First-principles data

Within PBEsol, Na2AgAuTe2 in P-6m2 is found to have a minimum optical phonon frequency ω_min at the Γ point (imaginary modes negative) of -25.21 cm^-1.
Within SG4, cubic CaSn3Te4 in Pm-3m is found to have a volume per atom of 30.8 Å³/atom.
Within HSE12+SOC, trigonal ScTiSnN in P-3m1 is found to have a calculated bandgap energy of 0.00 eV.
Within PBEsol, W2Mo2Ge3Si5 in P4mm is found to have a volume per atom of 13.9 Å³/atom.
monoclinic AgZn2AlSe3S in Cm was studied in r²SCAN, where its hole effective mass (harmonic mean over directions) equals 0.454 m0, its highest zone-center phonon frequency of the computed cell equals 415.4 cm^-1 and its formation energy referenced to the I-42m phases of AgZn2AlSe4 and AgZn2AlS4 equals 3.849 meV per atom.
hexagonal LaScIn4 in P6/mmm was studied in PBEsol, where its elastic constant C44 equals 50.89 GPa, its direction-averaged Drude plasma frequency equals 3.060 eV, its ħω_p,ab equals 3.136 eV, its orientationally averaged ρλ figure of merit equals 24.29 10⁻¹⁶ Ω m², its (ρλ)_ab equals 25.72 10⁻¹⁶ Ω m² and its out-of-plane (c-axis) ρλ product equals 21.85 10⁻¹⁶ Ω m².
molybdenum (Mo) (+0.8% biaxial strain in the (111) plane) was studied in LDA, where its volume per atom equals 15.2 Å³/atom. Experiment gives unstrained Mo (Im-3m) a volume of 15.58 Å³/atom (diffraction).
hexagonal KIF2 in P6_3/mmc (-3% biaxial strain in the (10-10) plane) was studied in LDA+SOC, where its minimum optical phonon frequency ω_min at the Γ point (imaginary modes negative) equals -46.21 cm^-1.
tetragonal Zn3Al in I4/mmm was studied in HSEsol, where its volume per atom equals 15.1 Å³/atom.
hexagonal Mg3Rh2CuIn3 in P-62m was studied in r²SCAN, where its calculated bandgap energy equals 0.00 eV.
Within HSE06, rhombohedral SrCaPt3Zn in R3m (-0.75% uniaxial strain along [1-100]) is found to have a density of states within about 0.2 eV of the Fermi energy of 0.242 states/eV per atom, an E(ε) − E(0) of 0.548 meV per atom and a stress along the uniaxial loading direction (positive for tension) of -1.257 GPa.
Al4Sb3As in R-3m was studied in PBEsol, where its minimum optical phonon frequency ω_min at the Γ point (imaginary modes negative) equals 60.57 cm^-1.
monoclinic SrNb2S6 in C2/m was studied in HSE06, where its calculated direct gap Eg,dir equals 1.853 eV.
Within HSE06, tetragonal HfTe in I4_1md is found to have a volume per atom of 23.0 Å³/atom.
orthorhombic Rb4Br2IClF4 in Amm2 was studied in r2SCAN+SOC, where its volume per atom equals 27.3 Å³/atom.
rhombohedral Ga2Sc2AlN5 in R3m was studied in GW (G0W0@HSE06), where its calculated bandgap energy equals 1.95 eV.
Within HSE06, tetragonal ZrGaSe in P4/nmm is found to have a volume per atom of 19.2 Å³/atom.
tetragonal RbKCaH4 in I4mm was studied in r2SCAN+D3(BJ), where its minimum optical phonon frequency ω_min at the Γ point (imaginary modes negative) equals 70.26 cm^-1, its ⟨ε∞⟩ equals 2.780, its n∞ (orientational average) equals 1.667 and its refractive index difference ne − no equals -0.012.
Within LDA, monoclinic Ni2GeO6 in C2/m (remark: doubtful: it includes the strain energy of another functional's geometry) is found to have a ΔEf of -1.27 eV/atom.
monoclinic SrCaC4N4S4 in C2 was studied in DSH, where its calculated direct gap Eg,dir equals 6.385 eV.
tetragonal KAlS2 in P-4m2 was studied in GAM, where its calculated direct gap Eg,dir equals 2.187 eV.
Within LDA, tetragonal Li4Mg2ZnCdAs4 in I-42m is found to have a calculated bandgap energy of 0.96 eV.
Within MACE-MPA-0 (machine-learned potential), hexagonal CdTi in P-6m2 is found to have a ΔEf of 0.03 eV/atom.
hexagonal-diamond Ge in P63/mmc (+2.4% biaxial strain in the (11-20) plane) was studied in SevenNet-l3i5 (machine-learned potential), where its E(ε) − E(0) equals 8.330 meV per atom and its ⟨σ∥⟩ (tension positive) equals 2.259 GPa.